## MnBi in P63/mmc, -1.2% biaxial strain in the (0001) plane
PBEsol results
remark: doubtful
strain-induced change in total energy: 2.518 meV per atom

## trigonal Cu2AsBr in P3m1, -3% uniaxial strain along [11-20]
SevenNet-0 (machine-learned potential) results
strain-induced change in total energy: 0.522 meV per atom
uniaxial stress (tension positive): -0.291 GPa

## NbWMo2S5Se3, nanosheet, +2% biaxial strain in its plane
PBE results
avg. NN distance r_NN: 2.465 Å
vertical distance between the top and bottom atoms: 3.428 Å
minimum first-shell distance around Mo: 2.429 Å
longest Mo bond length in the first coordination shell: 2.576 Å

## tetragonal CaOsS3 in I4/mcm
PBE results
E_form: -0.66 eV atom⁻¹

## Ba2ZrTiO6 in P4/mmm, -1% biaxial strain in the (001) plane
rigid-ion Morse (force field) results
strain-induced change in total energy: 3.011 meV per atom
average in-plane stress (tensile positive): -3.575 GPa

## NaNbCl6 (sodium hexachloroniobate), nanosheet, -1.5% biaxial strain in its plane
PBEsol results
avg. NN distance r_NN: 2.404 Å

## orthorhombic Hf2NbTa2C5 in Imm2, +1.5% shear strain between [100] and [001]
PBE results
computed bandgap energy: 0.00 eV

## ZnCu2 in I4/mmm
PBE results
volume per atom: 12.6 Å³ per atom

## cubic SrTiO3 in Pm-3m
MACE-MPA-0 (machine-learned potential) results
Voigt–Reuss–Hill shear modulus: 108.2 GPa
Hill Young's modulus E_H: 268.9 GPa
elastic stiffness constant C11: 313.9 GPa
elastic stiffness constant C12: 103.9 GPa
elastic stiffness constant C44: 110.5 GPa
lab value: shear modulus 116.78 GPa (perovskite, cubic, 298 K, Hill average of single-crystal constants, ultrasonic pulse), Young's modulus 267 GPa, C11 322 GPa (cubic perovskite, resonant ultrasound spectroscopy), C12 105 GPa (cubic), C44 127 GPa (cubic)

## cubic perovskite lanthanum ferrite, at 7.5 GPa
r2SCAN results
remark: doubtful
total magnetic moment per atom: 0.76 μ_B/atom
lab value: LaFeO3 (orthorhombic perovskite, Pnma) at ambient pressure: saturation moment per atom 0.0088 μB (single crystal, in a saturating field, weak ferromagnetic moment of canted antiferromagnet)

## monoclinic Cs4Rb2Mn2O5 in C2/m
PBE+U results
total magnetic moment per atom: 0.00 μ_B/atom

## hexagonal HfSiC2 in P6_3mc
HSE06@PBE results
computed minimum direct band gap: 1.836 eV

## NiAs-type molybdenum mononitride in P6_3/mmc, +1.6% biaxial strain in the (11-20) plane
PBEsol results
a-axis lattice constant: 2.857 Å
cell length c: 5.736 Å
crystallographic density D_x: 9.130 g/cc
avg. NN distance r_NN: 2.175 Å
minimum first-shell distance around N: 2.175 Å
longest N bond length in the first coordination shell: 2.182 Å
lab value: unstrained MoN (hexagonal): density 9.2 g/cm³ (298 K)

## CoAu2Cu3 in P2/m, +1% biaxial strain in the (001) plane, other dimensions held
PBE results
computed bandgap energy: 0.00 eV

## hexagonal Ni6SiGe2 in P-6
PBE results
volume per atom: 11.8 Å³ per atom

## orthorhombic perovskite rubidium niobate
MACE-MPA-0 (machine-learned potential) results
volume per atom: 14.6 Å³ per atom
lab value: volume 13.63 Å³/atom (300 K, diffraction)

## monoclinic NbWTi2O8 in Pm, -1.5% biaxial strain in the (001) plane
RPBE results
computed bandgap energy: 0.00 eV

## hexagonal GdFe6Ag2Sn4 in P6/mmm
PBE+U results
largest single-site spin moment (m_max): 7.040 μB

## IrS2 in P63/mmc
PBE+D3(BJ) results
volume per atom: 17.5 Å³ per atom
lab value: IrS2 (Pnma): volume 16.54 Å³/atom (diffraction)

## Mn2IrCu in Pmmm, +2.4% uniaxial strain along [100], other dimensions held
PET-OMat-S (machine-learned potential) results
strain-induced change in total energy: 5.116 meV per atom
uniaxial stress (tension positive): 5.058 GPa

## trigonal Hg2AsCl in P3m1
PBEsol results
DOS near E_F (about ±0.2 eV): 0.269 states/eV per atom
Fermi velocity averaged over the Fermi surface: 6.798 10⁵ m/s

## orthorhombic ordered Ga0.75Al0.25As in Amm2
PET-OMat-S (machine-learned potential) results
lowest zone-center optical phonon frequency (negative if imaginary): 56.59 cm-1

## Ga4PAsSb2 in Pm, +2.4% uniaxial strain along [100]
r2SCAN results
strain-induced change in total energy: 3.392 meV per atom
uniaxial stress (tension positive): 1.900 GPa

## tetragonal CuAl in P4/mmm
PBE results
lowest zone-center optical phonon frequency (negative if imaginary): 232.0 cm-1